Computed values

Crystal; Symmetry; System; Method; Result; observed
KV2O4(IO3)3; Ima2; on the r2SCAN structure; G₀W₀@r2SCAN, plus r2SCAN's shift by spin-orbit coupling; computed direct gap E_g^dir 3.09 eV; -
Rb5Re2N6; C2/c, monoclinic; -; r²SCAN; "computed direct gap E_g^dir 0.99 eV; computed band gap with SOC 0.96 eV"; -
CeMnInCl6; P-31c; -; HSE; computed direct gap E_g^dir 4.00 eV; -
Rb8Br4Cl3; C2/m; -; HSE; computed direct gap E_g^dir 0.88 eV; -
K2Hg2NiBr8; C2/m, monoclinic; -; HSE; "computed direct gap E_g^dir 2.75 eV; computed band gap with SOC 2.74 eV"; -
AlVTe2O8; P21/c, monoclinic; on the r2SCAN+rVV10 structure; G₀W₀@PBE; computed direct gap E_g^dir 4.47 eV; band gap = 2.9 eV (UV-vis diffuse reflectance)
Ag2Ga2Se3S; C2, monoclinic; -; GW (G₀W₀@r2SCAN); "computed direct gap E_g^dir 1.91 eV; computed band gap with SOC 1.89 eV; computed minimum direct band gap with spin-orbit coupling 1.89 eV"; -
PtSnSe; Pca21; -; GW (G₀W₀@r2SCAN); "computed direct gap E_g^dir 0.82 eV; computed band gap with SOC 0.58 eV; computed minimum direct band gap with spin-orbit coupling 0.84 eV"; -
Sr5SbP2; I4/mcm, tetragonal; -; r2SCAN+rVV10; "computed direct gap E_g^dir 0.64 eV; computed band gap with SOC 0.55 eV"; -
ThNI; P4/nmm, tetragonal; -; GW (G₀W₀@r2SCAN); "computed direct gap E_g^dir 4.14 eV; computed band gap with SOC 3.76 eV; computed minimum direct band gap with spin-orbit coupling 3.91 eV"; -
Ag4CdGe2S7; Cc; -; GW (G₀W₀@r2SCAN); "computed direct gap E_g^dir 2.19 eV; computed band gap with SOC 2.14 eV; computed minimum direct band gap with spin-orbit coupling 2.17 eV"; -
CuAlSnSe4; I-4; -; GW (G₀W₀@r2SCAN); "computed direct gap E_g^dir 1.71 eV; computed band gap with SOC 1.67 eV; computed minimum direct band gap with spin-orbit coupling 1.67 eV"; CuAlSnSe4 (tetragonal): band gap = 1.9 eV